First-principles data

* Co2HfSi2 in #139, under biaxial strain of -1% in the (110) plane: DFT-PBEsol (remark: without LO-TO splitting) highest optical phonon frequency at Γ 548 cm-1
* Ti2SnSe6 in P-3m1: HSE06+D3(BJ) volume per atom 21.9 Å³/atom
* Al3AsSb2 in I-4m2: PET-OMAD-S+D3(BJ) (machine-learned potential) enthalpy of formation -0.12 eV per atom
* Sc3AuZn3Si2 in #189: DFT-PBEsol K0 113 GPa
* Mn4Al3Si in #123: DFT-PBEsol computed bandgap 0.00 eV
* ZrPd5As in #123: DFT-r2SCAN unit-cell edge length a 4.029 angstrom, c 7.053 angstrom, ρ_calc 10.13 g/cc, mean distance to the closest neighbouring atom 2.619 angstrom
* NbPt in #51: DFT-PBEsol enthalpy of formation -0.67 eV per atom
* Sc3Co6In2Ga in C2/m: DFT-PBEsol K0 151 GPa
* Cu3Au-type Ni3Sn: DFT-r2SCAN enthalpy of formation -0.13 eV per atom [experiment: Ni3Sn (P63/mmc): formation enthalpy -93.8 kJ/mol]
* V2MnRu3 in #123: DFT-HSE06 (remark: not the ground state) volume per atom 13.6 Å³/atom
* ZnCdSn2P2As2 in #5: DFT-HSE06 volume per atom 25.5 Å³/atom
* NaBaLaI6 in #143: DFT-r2SCAN (remark: without LO-TO splitting) highest optical phonon frequency at Γ 105 cm-1